crystal, space group, system, expt., theory, remark, volume [Å³/atom]
LaRu2Si2N, I4/mmm, -3% strain applied along the [110] axis, -, DFT-PBEsol, -, 15.6
tetragonal CsO2, I4/mmm, -, volume = 24.55 Å³/atom (diffraction), rev-vdW-DF2, -, 22.8
GaAl2As3, P3m1, +2% biaxial strain parallel to (10-10), -, DFT-r2SCAN, -, 23.5
ordered CdPbP1.5Sb0.5, C2, -, -, DFT-r2SCAN, -, 29.2
Mg3MnFe2Pt6, Cmmm, -, -, MACE-MPA-0 (machine-learned potential), not the ground state, 15.1
CdSnF6, Fm-3m, -, CdSnF6 (R-3): volume = 15.06 Å³/atom (diffraction), LAK, -, 18.6
RhNiIn2, P4/mmm, -, -, r²SCAN+rVV10, -, 15.7
TiWGeSi3, P4mm, -, -, BEEF-vdW, -, 14.3
VSTe, R-3m, -, -, HSE06+D3(BJ), -, 20.8
RuPtGa2, P4/mmm, -, -, DFT-PBEsol, -, 13.9
ZrRh2Ni, P4/mmm, -, -, DFT-r2SCAN, -, 14.5
1T-hafnium(IV) selenide, -, -2.4% biaxial strain parallel to (0001), -, DFT (LDA), -, 22.3
antifluorite dicalcium stannide, -, +1% strain applied along the [001] axis, -, BLYP+D3, -, 34.7
AgPS, Pnma, at 1.5 GPa, -, SevenNet-0 (machine-learned potential), -, 21.0
TaWS2Se2, P3m1, +1% biaxial strain parallel to (0001), -, rVV10, -, 21.0
SrPtSn2Si, I4mm, -, -, DFT-PBEsol, -, 22.9
TiTa3Si2, Fmm2, -, -, DFT-PBEsol, -, 15.6
K2SrOsO6, Fm-3m, -, -, vdW-DF3-opt2, -, 15.6
PtTe5, Cmmm, P = 1.5 GPa, -, r²SCAN+rVV10, -, 28.5
silver thioaluminate (AgAlS2), P3m1, -, volume = 18.14 Å³/atom (diffraction), DFT-PBEsol, -, 17.9
WFe5, P-62m, -, -, EAM (force field), -, 12.0
Ba2ErPO6, Fm-3m, +1.6% strain applied along the [110] axis, -, OFR2, -, 12.8
titanium monosulphide (TiS), P6_3/mmc, -, volume = 15.18 Å³/atom (diffraction), DFT (LDA), -, 14.0
KTaP2, I-42d, -, -, LAK, -, 31.2
LaCuAl3, I4mm, -, -, r²SCAN+SOC, -, 19.6
TiMoSi4, C2/m, -, -, DFT-HSE06, -, 13.6
Be5Cu, F-43m, -, -, DFT (LDA), -, 8.1
ordered GeSe1.5S0.5, Fmm2, -, -, DFT-PBEsol, -, 21.0
Zn7Se3Te4, R3m, -, -, PET-MAD-S 1.6 (machine-learned potential), -, 26.0
TiNbMoIr, F-43m, -, -, DFT-HSE06, -, 15.5
CoPd7, Fm-3m, -, -, DFT-PBEsol, -, 14.2
NbTi3Si4, Pm, -, -, HSEsol, -, 14.4